| formula | space group | case | theory | remark | result | experiment |
|---|---|---|---|---|---|---|
| trigonal W3NbS7Se | P3m1 | - | GFN1-xTB (tight binding) | - | density of electronic states g(E) within roughly 0.4 eV on either side of the Fermi level 0.265 states/eV per atom; polycrystalline shear modulus in the Voigt-Reuss-Hill approximation 29.08 GPa; modulus of elasticity (Hill average) 74.99 GPa; elastic stiffness coefficient c11 178.1 GPa; elastic stiffness coefficient c12 37.51 GPa; elastic stiffness coefficient c13 14.17 GPa | - |
| tetragonal CuBa2Tl2O6 | I4/mmm | -1.5% uniaxial strain along [001], other dimensions held | PBEsol | doubtful | σ_uniaxial (tensile > 0) -2.075 GPa | - |
| V8N5 | Cmmm | - | PBE | - | atomic volume 10.0 Å3/atom | - |
| trigonal Al2AsSb | P3m1 | +2% biaxial strain in the (0001) plane | LDA | doubtful: the gap is so narrow that the bands may be crossed or inverted | theoretical electronic band gap 0.07 eV | - |
| monoclinic GaIn3P4 | Cm | +1% biaxial strain in the (100) plane, other dimensions held | PET-MAD-S 1.6 (machine-learned potential) | - | elastic strain energy 2.522 meV/atom; ⟨σ∥⟩ (tension positive) 1.603 GPa | - |
| tetragonal Bi2DyO4Cl | P4/mmm | - | rSCAN | - | maximum local spin moment 4.843 μ_B | - |
| Ga | Cmce | -2% uniaxial strain along [010] | PBEsol | - | atomic volume 19.3 Å3/atom | unstrained Ga (Cmce): volume 19.47 Å³/atom (diffraction) |
| monoclinic NiPd2PtSi4 | Pm | +0.75% biaxial strain in the (001) plane | PBEsol | - | density of electronic states g(E) within roughly 0.2 eV on either side of the Fermi level 0.284 states/eV per atom; elastic strain energy 1.195 meV/atom; ⟨σ∥⟩ (tension positive) 1.889 GPa | - |
| cubic SnTiSr2O6 | Fm-3m | -2% biaxial strain in the (001) plane | PBEsol | - | theoretical direct gap Eg,dir 3.241 eV | - |
| Cd2SSe | P4/mmm | - | PET-OMat-S (machine-learned potential) | without LO-TO splitting | highest optical phonon frequency at Γ 188 cm^-1 | - |
| tetragonal Zr2LaKO6 | I-42m | - | PBEsol | - | ΔEf -3.29 eV per atom | - |
| rhombohedral ScYB2O6 | R-3 | +3% biaxial strain in the (0001) plane | PET-OMat-S (machine-learned potential) | - | elastic strain energy 17.17 meV/atom; ⟨σ∥⟩ (tension positive) 8.123 GPa | - |